Calculations on CuMgAlO$_3$ [#160] with r2SCAN yield a volume of 10 Å³/atom. With r2SCAN+U, we obtain for Ni$_{37}$MnO$_{38}$ [#148] a volume of 9 Å³/atom. Calculations on NaZr$_3$C$_2$O$_2$ [#166] with r2SCAN yield a volume of 13 Å³/atom. Calculations on NbSCl [P-3m1] with HSE06+D3 yield a volume of 18 Å³/atom. Calculations on RuOs$_3$ [#194] with r2SCAN yield a volume of 14 Å³/atom. With r2SCAN, we obtain for YAgCdF6 [P-6] a volume of 12 Å³/atom. With r2SCAN, we obtain for Sr2CuO2Cl [R-3m] a volume of 21 Å³/atom. Experiment gives Sr2CuO2Cl (P3121) a volume of 21.34 Å³/atom (diffraction). With r2SCAN+rVV10, we obtain for AuIn$_5$Se$_8$ [#111] a volume of 28 Å³/atom. With r2SCAN, we obtain for YGeBO$_5$ [#15] a volume of 10 Å³/atom. Calculations on CaPbMgWO$_6$ [#4] with r2SCAN+rVV10 yield a volume of 12 Å³/atom. Calculations on CaAgMo$_2$O$_8$ [#1] (NM calculation) with r2SCAN+U yield a volume of 14 Å³/atom. Calculations on Ba$_2$HoBiO$_6$ [#148] with r2SCAN yield a volume of 16 Å³/atom. With r2SCAN, we obtain for TiTa$_3$Os$_4$Ir$_4$Zn$_3$Al [#215] a volume of 15 Å³/atom. With HSE06, we obtain for Ca9Y2O12 [C2/m] a volume of 14 Å³/atom. With r2SCAN, we obtain for PdHgAl [#99] a volume of 17 Å³/atom. With r2SCANh, we obtain for BaLu$_2$Hf$_4$S$_{12}$ [#12] a volume of 26 Å³/atom.